DFT results

Q: What does GW (G₀W₀@LDA) give for SiGe [Pmma]?
A: The calculated band-gap energy is 0.77 eV.
Experiment gives Si0.5Ge0.5 (alloy, amorphous) an optical gap of 1.45 eV (film, hydrogenated a-Si,Ge:H, about 50 at.% Ge, glow discharge, Tauc plot).

Q: What does PBEsol give for GaAl2Sb3 [Imm2, no. 44] (uniaxially strained by +0.75% along [010])?
A: The distance from aluminum to the furthest atom in its first coordination sphere is 2.677 Å and the mean ε_trans is -0.192 %.

Q: What does SevenNet-l3i5+D3(BJ) (machine-learned potential) give for ordered AlTa0.5Nb0.5N2O [P1, no. 1] (+1% biaxial strain parallel to (001))?
A: The strain energy is 1.397 meV per atom and the half-trace of the in-plane stress tensor (compression negative) is 1.376 GPa.

Q: What does HSE03 give for rutile TiO2 [P42/mnm]?
A: The calculated band-gap energy is 3.10 eV.
In experiments on it, the band gap is 3.03 eV (rutile).

Task: estimate the PBE result for Hf2MoN3 [P-3m1, no. 164] (+1.2% biaxial strain parallel to (0001)) (remark: doubtful).
Answer: strain energy 3.288 meV per atom

Q: What does HSE06@PBE give for Li2LuCl5 [I4/m, no. 87] (uniaxially strained by -2.25% along [110])?
A: The calculated band-gap energy is 6.33 eV.

Task: estimate the LDA result for LaCrGe3 [P63/mmc, no. 194] (+1.5% biaxial strain parallel to (10-10)).
Answer: magnetic moment 0.24 μB/atom
In the lab, unstrained LaCrGe3 (hexagonal, P63/mmc) shows a saturation moment per atom of 0.25 μB.

Task: estimate the MEAM (force field) result for MoPt [P-6m2, no. 187] (-3% biaxial strain parallel to (0001)).
Answer: volume per atom 14.5 Å³/atom

Task: estimate the HSE06@PBE result for a sheet of PbTe (on the lattice of SnTe).
Answer: calculated band-gap energy 1.39 eV

Task: estimate the MEAM (force field) result for Co3Fe [C2/m] (+2.4% biaxial strain in the (001) plane).
Answer: strain energy 9.457 meV per atom and half-trace of the in-plane stress tensor (compression negative) 5.209 GPa

Task: estimate the rev-vdW-DF2 result for Si2Ge2SSe7 [Cm] (remark: doubtful).
Answer: density of states within about 0.4 eV of the Fermi energy 0.226 states/eV per atom

Task: estimate the PBE result for CrB-type calcium monosilicide (remark: without LO-TO splitting).
Answer: highest phonon wavenumber at q = 0 (without LO–TO splitting) 368 cm-1
In the lab, CaSi (Cmcm) shows a highest zone-centre phonon of 355.9 cm⁻¹ (film, micro-Raman at room temperature).